DFT results

At the r2SCAN level, LiSbTi2S6 in R3 (remark: doubtful) shows a direction-averaged hole mass mh (harmonic mean) of 1.201 mₑ.
According to PBE, InGa2P2As in I-4m2 has a direction-averaged hole mass mh (harmonic mean) of 0.102 mₑ.
According to GLLB-SC, ordered Ga0.75Al0.25P in Amm2 (under an applied pressure of 1.5 GPa) has a direction-averaged hole mass mh (harmonic mean) of 0.275 mₑ.
According to PBE, ordered PbS0.75Se0.25 in C2/m (remark: doubtful) has a direction-averaged hole mass mh (harmonic mean) of 0.145 mₑ.
According to r2SCAN, mullite-type Bi2Al4O9 (uniaxially strained by +2% along [010]) has a direction-averaged hole mass mh (harmonic mean) of 1.893 mₑ, a strain energy Es of 2.421 meV per atom and a σ_uniaxial (tensile > 0) of 3.260 GPa.
According to mBJ, ordered Hf0.25Zr0.25Ti0.5O2 in C222 (under uniaxial strain of +3% in the [010] direction, other dimensions fixed) (remark: doubtful) has a direction-averaged hole mass mh (harmonic mean) of 4.029 mₑ.
At the LDA level, 3R-MoSe2 ((0001) in-plane biaxial strain of -1.5%) shows a direction-averaged hole mass mh (harmonic mean) of 1.058 mₑ, a strain energy Es of 6.619 meV per atom and an avg. in-plane stress (+ = tension) of -3.628 GPa. Measurements on MoSe2 (P63/mmc) find a hole mass of 0.6 m_e (monolayer, 80 K, micro-ARPES).
At the PBE level, SrPbZr2O6 in Pmm2 (remark: doubtful) shows a direction-averaged hole mass mh (harmonic mean) of 1.905 mₑ.
According to r2SCAN, hexagonal BN ((0001) in-plane biaxial strain of -0.75%) (remark: doubtful) has a direction-averaged hole mass mh (harmonic mean) of 0.971 mₑ.
According to PBEsol, Na2Cu2TeO6 in C2/m (+0.5% uniaxial strain along [001]) (remark: doubtful) has a direction-averaged hole mass mh (harmonic mean) of 4.935 mₑ.
At the rSCAN level, ordered In0.5Ga0.25Sc0.25N in Pm (keeping the In2GaAlN4 lattice) shows a direction-averaged hole mass mh (harmonic mean) of 0.493 mₑ.
At the PBE+D3(BJ) level, SiO2 in P6222 (+1% uniaxial strain along [0001]) (remark: doubtful) shows a direction-averaged hole mass mh (harmonic mean) of 2.570 mₑ.
According to PBE, ordered PbZr0.5Ti0.5O3 in Pmm2 (remark: doubtful) has a direction-averaged hole mass mh (harmonic mean) of 0.576 mₑ.
According to vdW-DF-cx, tetragonal BaTiO3 in P4mm (+0.5% uniaxial strain along [001]) (remark: doubtful) has a direction-averaged hole mass mh (harmonic mean) of 1.162 mₑ.
At the PBEsol level, 21R-SiC ((10-10) in-plane biaxial strain of +1.6%) shows a direction-averaged hole mass mh (harmonic mean) of 0.628 mₑ, a strain energy Es of 8.722 meV per atom and an avg. in-plane stress (+ = tension) of 8.298 GPa. Measurements on unstrained SiC (phase not stated) find a hole mass of 1 m_e.
At the PBE level, CaPbHfTiO6 in P-421m shows a direction-averaged hole mass mh (harmonic mean) of 1.474 mₑ and an energy relative to the I-4 ordering of 0.954 meV per atom.